First-principles data

| crystal | space group | case | functional | remark | result | experiment |
|---|---|---|---|---|---|---|
| CoPd | P3m1 | - | PBEsol | - | N(E) within ~0.2 eV of EF 1.045 states/eV per atom; spin polarization ratio near the Fermi energy -69.27 %; largest atomic spin magnetic moment 2.039 μB | Co0.5Pd0.5 (alloy, Fm-3m): ordered moment 1.97 μB (for Co, magnetic diffuse neutron scattering) |
| AuInSn | Cm | +3% (001) biaxial strain, out-of-plane dimension fixed | PBEsol | - | N(E) within ~0.2 eV of EF 0.344 states/eV per atom; strain energy 20.14 meV per atom; average in-plane stress (tensile positive) 4.026 GPa | - |
| S3SeSnZr | P3m1 | in the unit cell of VSnS3Se | PBE | - | N(E) within ~0.2 eV of EF 0.086 states/eV per atom | - |
| IrCoNiSi6 | I4mm | at 6 GPa | revTPSS | - | N(E) within ~0.2 eV of EF 0.282 states/eV per atom | - |
| Co3Pd2Pt2 | I4/mmm | - | PBEsol | - | N(E) within ~0.2 eV of EF 1.158 states/eV per atom; spin polarization ratio near the Fermi energy -43.95 %; largest atomic spin magnetic moment 1.865 μB | - |
| C5Nb4V | R-3m | - | BLYP | - | N(E) within ~0.2 eV of EF 0.437 states/eV per atom | - |
| cubic LaO3Ti | Pm-3m | in the unit cell of InTiO3 | LDA | - | N(E) within ~0.2 eV of EF 0.402 states/eV per atom | - |
| Ta2VC3 | Immm | +2.4% biaxial strain in the (100) plane, other dimensions held | PBEsol | - | N(E) within ~0.2 eV of EF 0.456 states/eV per atom; strain energy 26.74 meV per atom; average in-plane stress (tensile positive) 17.18 GPa | - |
| AsMnRu | P-62m | under 6 GPa pressure | PBE | - | N(E) within ~0.2 eV of EF 0.530 states/eV per atom; spin polarization ratio near the Fermi energy -24.94 %; largest atomic spin magnetic moment 3.450 μB | - |
| ZnSnN2 | P-6m2 | - | PBE+D3(BJ) | doubtful | N(E) within ~0.2 eV of EF 0.263 states/eV per atom | - |
| AsClGaIn | P3m1 | - | LDA | - | N(E) within ~0.2 eV of EF 0.253 states/eV per atom | - |
| SeSnTe | - | atomically thin sheet | PBEsol | doubtful | N(E) within ~0.2 eV of EF 0.162 states/eV per atom | - |
| Na2CuBiF6 | P4/mmm | - | PBE+D3 | - | N(E) within ~0.2 eV of EF 0.117 states/eV per atom | - |
| O4SSn | Cmmm | - | PBEsol | - | N(E) within ~0.2 eV of EF 0.136 states/eV per atom | - |
| N4Ru3Zr | C2/m | - | WC | - | N(E) within ~0.2 eV of EF 0.574 states/eV per atom | - |
| ordered CdSe0.5Te0.5 | R-3m | - | PBEsol | - | N(E) within ~0.2 eV of EF 0.329 states/eV per atom; mean magnitude of the group velocity on the Fermi surface 4.579 10⁵ m/s | - |
| TaGa3 | I4/mmm | at 3 GPa | PW91 | - | N(E) within ~0.2 eV of EF 0.202 states/eV per atom | - |
| As2GaPZn3 | P-6m2 | in the unit cell of Zn3InPAs2 | WC | - | N(E) within ~0.2 eV of EF 0.565 states/eV per atom | - |
| Hf2MoNb2N5 | I4mm | on the lattice of Hf2ZrNb2N5 | WC | - | N(E) within ~0.2 eV of EF 0.431 states/eV per atom | - |
| PbSi | I-4m2 | - | PBEsol | - | N(E) within ~0.2 eV of EF 0.464 states/eV per atom; mean magnitude of the group velocity on the Fermi surface 12.18 10⁵ m/s | - |
| ScNi5 | P6/mmm | - | r2SCAN | - | N(E) within ~0.2 eV of EF 0.747 states/eV per atom; spin polarization ratio near the Fermi energy -53.27 %; largest atomic spin magnetic moment 0.541 μB | - |
| CrHfN3Zr | Imm2 | - | PBE | doubtful | N(E) within ~0.2 eV of EF 0.448 states/eV per atom | - |
| FeNi3 | R-3m | under 12 GPa pressure | PBEsol | - | N(E) within ~0.2 eV of EF 1.219 states/eV per atom; mean magnitude of the group velocity on the Fermi surface 2.723 10⁵ m/s; spin polarization ratio near the Fermi energy -54.58 %; largest atomic spin magnetic moment 2.202 μB | FeNi3 (Pm-3m) at ambient pressure: ordered moment 2.97 μB (for Fe, neutron diffraction) |
| fluorite-type CoSi2 | - | +2% [111] uniaxial strain | LDA (VWN) | - | N(E) within ~0.2 eV of EF 0.359 states/eV per atom; mean magnitude of the group velocity on the Fermi surface 7.175 10⁵ m/s | - |
| SnSiSe4 | Cmmm | - | PBEsol | - | N(E) within ~0.2 eV of EF 0.308 states/eV per atom | - |
| InB3N4 | P-6m2 | - | PBE+D3(BJ) | doubtful | N(E) within ~0.2 eV of EF 0.136 states/eV per atom | - |
| LaCoO3 | Imma | spins ferromagnetic | PBEsol | - | N(E) within ~0.2 eV of EF 0.760 states/eV per atom; spin polarization ratio near the Fermi energy -68.63 %; largest atomic spin magnetic moment 1.072 μB | - |
| B2 PtMn | Pm-3m | at 10 GPa | PBEsol | - | N(E) within ~0.2 eV of EF 0.769 states/eV per atom; spin polarization ratio near the Fermi energy -41.65 %; largest atomic spin magnetic moment 3.615 μB | PtMn (P4/mmm) at ambient pressure: ordered moment 4.3 μB (powder, for Mn, 295 K, neutron diffraction) |
| As2ScY | P4/mmm | - | PBEsol | - | N(E) within ~0.2 eV of EF 0.122 states/eV per atom; Voigt–Reuss–Hill shear modulus 54.58 GPa; E_Hill 135.1 GPa; elastic stiffness c11 154.9 GPa; elastic stiffness c12 75.87 GPa; elastic stiffness c13 26.74 GPa | - |
| In3Lu | Pm-3m | ε_biax = -2.4% in the (001) plane | LDA | - | N(E) within ~0.2 eV of EF 0.419 states/eV per atom | - |
| O6PbSnSr2 | P4/mmm | in the unit cell of Ba2PbSnO6 | PBE | doubtful | N(E) within ~0.2 eV of EF 0.063 states/eV per atom | - |
| Ca7La | P-6m2 | -3% biaxial strain in the (0001) plane, other dimensions held | TPSS | - | N(E) within ~0.2 eV of EF 1.445 states/eV per atom | - |